Compound & Space group & Case & Theory & Remark & Volume [Å³/atom] & observed \\
\hline
RbCsBr$_{2}$Cl$_{4}$ & No. 166 & (1+1) SL & SevenNet-l3i5 (machine-learned potential) & - & 35.2 & - \\
AuCuBa$_{4}$As$_{2}$ & No. 123 & (1+1) SL & SevenNet-0 (machine-learned potential) & - & 32.4 & - \\
GaAlBeTe$_{4}$ & No. 1 & (2+2) SL & DFT-PBEsol & - & 28.0 & - \\
Ni2ZrTi & C2/m & 2 + 2 superlattice & EAM (force field) & doubtful: it relaxed to a cell whose proportions differ from the given one's by over 8% & 15.0 & - \\
BiSnNi$_{4}$Sb$_{2}$ & No. 25 & (2+2) SL & DFT-r2SCAN & - & 17.0 & - \\
Bi$_{2}$Sc$_{3}$Te & No. 164 & - & HSE12 & - & 26.2 & - \\
ZnAuAgGeTe$_{4}$ & No. 3 & (2+2) SL & PET-OMat-S (machine-learned potential) & - & 31.2 & - \\
LaSF & P4/nmm & - & SevenNet-l3i5 (machine-learned potential) & - & 19.2 & volume = 19.09 Å³/atom (diffraction) \\
2H-germanium carbide & - & - & GFN1-xTB (tight binding) & - & 12.4 & - \\
CrC (chromium monocarbide) & No. 194 & - & DFT-r2SCAN & - & 8.3 & - \\
SiGeO$_{4}$ & No. 82 & (3+3) SL & DFT-HSE06 & - & 15.8 & - \\
Zn$_{6}$PtNi & No. 123 & (1+1) SL & DFT-PBEsol & - & 13.2 & - \\